DFT results

DFT (PBEsol) gives MoSi2-type Hf$_2$Cu (I4/mmm, No. 139) (under uniaxial strain of -1.2% in the [001] direction) an average volume per atom of 18.0 Å³/atom. Experiment gives unstrained Hf2Cu (I4/mmm) a volume of 18.64 Å³/atom (diffraction).
DFT (PBEsol) predicts that GeBi$_2$Te$_4$ (I$\bar{4}$m2, No. 119) has a calculated band-gap energy of 0.00 eV. Measurements on GeBi2Te4 (R-3m) find a band gap of 0.2 eV.
DFT (PBEsol) gives epsilon-CoSi an incompressibility of 241 GPa. Measurements on CoSi (P213) find a bulk modulus of 207 GPa.
DFT (PBEsol) predicts that ZrHfMo$_4$N$_6$ (P$\bar{3}$m1, No. 164) (under uniaxial strain of -3% in the [0001] direction) has an a of 2.921 Å, a cell length c of 16.71 Å, a mass density of 9.919 g cm⁻³, an average nearest-neighbour interatomic distance of 2.171 Å, a shortest Hf–neighbor distance in the first coordination shell of 2.219 Å and a distance from hafnium to the furthest atom in its first coordination sphere of 2.219 Å.
DFT-LDA predicts that In$_2$GaYN$_4$ (Pm, No. 6) (under uniaxial strain of +2% in the [001] direction) has a conduction-band effective mass of 0.11 m_0.
DFT (PBEsol) gives D022 TiAl$_3$ a mass density of 3.427 g cm⁻³, an average nearest-neighbour interatomic distance of 2.702 Å, an a of 3.821 Å, a cell length c of 8.552 Å and an avg. NN distance at the Ti site (12 neighbors) of 2.812 Å. In the lab, TiAl3 (I4/mmm) shows a density of 3.35 g/cm³ and a = 3.83, c = 8.57 Å (D022).
DFT (PBE) gives MnFeP (P4/nmm, No. 129) a net magnetization of 0.00 μB per atom.
DFT (PBEsol) predicts that Sn2GeSiO8 (C2) (-3% uniaxial strain along [100]) has a distance from oxygen to the furthest atom in its first coordination sphere of 1.970 Å.
r2SCAN+rVV10 gives AuH$_4$CoO$_4$ (P$\bar{1}$, No. 2) a largest on-site spin moment of 1.927 μ_B.
DFT (PBEsol) gives bcc Fe (Im$\bar{3}$m, No. 229) a C$_{12}$ of 176.0 GPa, a C$_{44}$ of 128.3 GPa, a largest on-site spin moment of 2.157 μ_B, a Poisson's ratio from the Hill-averaged bulk and shear moduli of 0.303, a polycrystalline longitudinal sound velocity of 6.537 km s⁻¹ and a transverse wave speed c$_T$ in a polycrystalline solid of 3.478 km s⁻¹. In experiments on Fe (Im-3m), the C12 is 141 GPa (α, bcc, single crystal, 298 K), the C44 is 116.4 GPa (bcc, single crystal, 298 K), the ordered moment is 2.2 μB (for Fe, polarized neutron diffraction), the Poisson's ratio is 0.28 (α, 293 K), the longitudinal speed of sound is 5900 m/s (typical value) and the transverse speed of sound is 3.2 km/s (isotropic average).
DFT (PBE) predicts that GeInSbSe$_4$ (I$\bar{4}$m2, No. 119) has a DOS near E$_F$ (about ±0.2 eV) of 0.216 states/eV per atom.
DFT (PBE) gives hexagonal NiS (under uniaxial strain of -1.5% in the [1$\bar{1}$00] direction) an average volume per atom of 13.3 Å³/atom. As measured, unstrained NiS (P63/mmc) has a volume of 13.60 Å³/atom (diffraction).
r2SCAN meta-GGA gives stishovite (SiO$_2$) (P4$_2$/mnm, No. 136) (under uniaxial strain of +1.2% in the [110] direction) a lowest optical-branch frequency at the BZ center (negative for an imaginary mode) of 234.0 cm-1 and an ε$_∞$ (isotropic average) of 3.262. As measured, unstrained SiO2 (amorphous) has an electronic permittivity of 2.15 (high-frequency dielectric constant).
MACE-MPA-0 (machine-learned potential) predicts that TiNb3Li4 (Im-3m) (-3% biaxial strain in the (111) plane) has an average volume per atom of 14.1 Å³/atom.
WC gives a free-standing 2D crystal of BN (biaxially strained in plane by +0.75%) a calculated band-gap energy of 4.60 eV.
DFT (PBEsol) predicts that LiSbS$_2$ (Pmmm, No. 47) (2 GPa) has a distance from lithium to the furthest atom in its first coordination sphere of 2.361 Å and a relative volume variation of -4.281 %.
DFT (PBEsol) predicts that MgZn$_5$O$_6$ (P3m1, No. 156) (under uniaxial strain of +1.5% in the [1$\bar{1}$00] direction) has an a of 3.278 Å, a cell length c of 15.52 Å, a mass density of 5.198 g cm⁻³, an average nearest-neighbour interatomic distance of 1.976 Å, a shortest O–neighbor distance in the first coordination shell of 1.964 Å and a distance from oxygen to the furthest atom in its first coordination sphere of 1.987 Å.
vdW-DF-cx predicts that Rb$_2$Ni$_3$S$_4$ (Fmmm, No. 69) (ε = -2.25% along [010], all other strain components zero) (remark: doubtful) has a hole conductivity effective mass (directional harmonic mean) of 1.989 m_0.
DFT (PBEsol) predicts that a free-standing 2D crystal of Hf$_3$TiS$_8$ (biaxially strained in plane by +2%) has an average nearest-neighbour interatomic distance of 2.494 Å, a separation of the outermost nuclei along the surface normal of 2.889 Å, a shortest Hf–neighbor distance in the first coordination shell of 2.517 Å and a distance from hafnium to the furthest atom in its first coordination sphere of 2.557 Å.
DFT (PBE) predicts that NbMoRhCo (Pmmm, No. 47) (7.5 GPa) has an a of 3.791 Å, a b lattice parameter of 3.824 Å, a cell length c of 3.861 Å, a mass density of 10.40 g cm⁻³ and an average nearest-neighbour interatomic distance of 2.692 Å.
DFT (PBEsol) predicts that W$_3$Mo$_2$Si$_{10}$ (C2/m, No. 12) (under uniaxial strain of -1% in the [001] direction) has an average volume per atom of 13.3 Å³/atom.
rVV10 predicts that Ge3HfNb2O9 (P4mm) has an average volume per atom of 13.8 Å³/atom.
PET-OMAD-S (machine-learned potential) gives L12 AuCu$_3$ an incompressibility of 151 GPa. As measured, it has a bulk modulus of 152 GPa.
MACE-MPA-0 (machine-learned potential) predicts that ZrTiO$_4$ (P$\bar{3}$m1, No. 164) (remark: doubtful: it includes the strain energy of another functional's geometry) has an E$_f$ of -3.08 eV atom⁻¹. Measurements on ZrTiO4 (alloy, Pbcn) find a formation enthalpy of -2024 kJ/mol, or -3.497 eV/atom (298 K, oxide-melt solution calorimetry).
DFT (PBEsol) gives KLaZr$_2$Se$_6$ (P4/mmm, No. 123) (4.5 GPa) a relative volume variation of -5.927 %.
PBE+D3(BJ) gives GaAl2PAs2 (I-4m2) an incompressibility of 77 GPa.
DFT (PBE) gives SrAl$_2$ZrO$_6$ (P4/mmm, No. 123) an E$_f$ of -2.87 eV atom⁻¹.
SCAN gives HfZr$_3$Si$_4$O$_4$ (I4mm, No. 107) a DOS near E$_F$ (about ±0.4 eV) of 0.108 states/eV per atom.
DFT (PBEsol) gives CsCl-type BeNi (+1.6% isotropic strain within the (001) plane) a DOS near E$_F$ (about ±0.2 eV) of 0.444 states/eV per atom, an average Fermi velocity of 4.921 10⁵ m/s, an E(ε) − E(0) of 2.344 meV per atom and an average in-plane stress (tensile positive) of 3.770 GPa.
DFT (PBE) gives Sr$_2$FeH$_6$ (Fm$\bar{3}$m, No. 225) (remark: without LO-TO splitting) a top zone-centre optical mode of 1643 cm-1.
BLYP gives moissanite-6H (SiC) (relaxed from P63mc) (remark: doubtful: it includes the strain energy of another functional's geometry) an E$_f$ of -0.28 eV atom⁻¹. Experimentally, it has a formation enthalpy of -65.2 kJ/mol (6H, 298 K).
r2SCAN meta-GGA predicts that In5PAs4 (R3m) has an E$_f$ of -0.38 eV atom⁻¹.